DFT results

trigonal GaAlP₂ [#156], at 2 GPa / DFT-PBE / V/N: 21 Å3/atom
4H-ZnS [P63mc], -4.5% biaxial strain in the (0001) plane / revPBE+D3(BJ) (remark: doubtful) / average of the two in-plane principal stresses (tension taken as positive): -7.692 GPa
orthorhombic Fe₂AlB₂ [#65], +1.6% isotropic strain within the (001) plane / DFT-r2SCAN / magnetic moment: 0.6 μB/atom; vs experiment: unstrained Fe2AlB2 (orthorhombic Fe2AlB2 type, Cmmm): saturation moment per atom = 0.5 μB (powder, SQUID magnetometry)
monoclinic Ga₄PAs₃ [#8] / DFT (LDA) / electron effective mass: 0.05 m_e; vs experiment: GaP0.25As0.75 (alloy, F-43m): electron mass = 0.15 m_e (5.7e+18 carriers per cm³, 300 K, n-type, reflectivity and Faraday rotation)
orthorhombic CoNiGe₂ [#31], +2% equibiaxial strain in (001), other strain components zero / DFT-PBE / average DOS within approximately ±0.2 eV of the Fermi level: 0.443 states/eV per atom / energy relative to the unstrained structure: 10.88 meV/atom / average of the two in-plane principal stresses (tension taken as positive): 6.289 GPa
trigonal Ga₃Al₃P₂As₄ [#156] / optB88-vdW / calculated bandgap energy: 1.1 eV
rhombohedral LiBiTi₂O₆ [#146], -1% isotropic strain within the (0001) plane / r²SCAN+SOC / V/N: 11 Å3/atom
orthorhombic AlBN₂ [#31] / DFT (LDA) / V/N: 8 Å3/atom
ZB GaAs, +1% isotropic strain within the (001) plane / DFT (LDA) / V/N: 22 Å3/atom; vs experiment: unstrained GaAs (F-43m): volume = 22.59 Å³/atom (diffraction)
Ti3Ga [Fm-3m] / DFT-PBEsol / mass density: 5.601 g cm⁻³ / mean nearest-neighbour distance: 2.739 angstrom / cell parameter a: 6.324 angstrom / smallest separation between any gallium atom and another atom: 2.739 angstrom
hexagonal SiGe [#194] / DFT-PBE / K_0: 72 GPa
rhombohedral Al₄NAs₂Sb [#160] / MACE-MPA-0 (machine-learned potential) / V/N: 21 Å3/atom
Mg2Co3Ni3C2 [P4mm] / DFT (LDA) / formation energy per atom: -0.2 eV per atom
monoclinic Zn₃SSeTe [#8], -2.4% strain along [010], no Poisson relaxation / DFT-PBE / energy relative to the unstrained structure: 5.035 meV/atom / uniaxial normal stress (compression negative): -2.517 GPa
Hf4CN3 [Pm-3m] / DFT-PBEsol / V/N: 12 Å3/atom
orthorhombic CuInSe₂ [#38] / MACE-MPA-0 (machine-learned potential) / aggregate shear-wave velocity V_S: 1.639 km/s / Debye temperature derived from elastic moduli: 186.7 K; vs experiment: CuInSe2 (I-42d): transverse speed of sound = 1.982 km/s (polycrystal, 295 K, ultrasonic pulse-echo), Debye temperature = 243.7 K (polycrystal, from elastic constants, pulse-echo overlap sound velocities)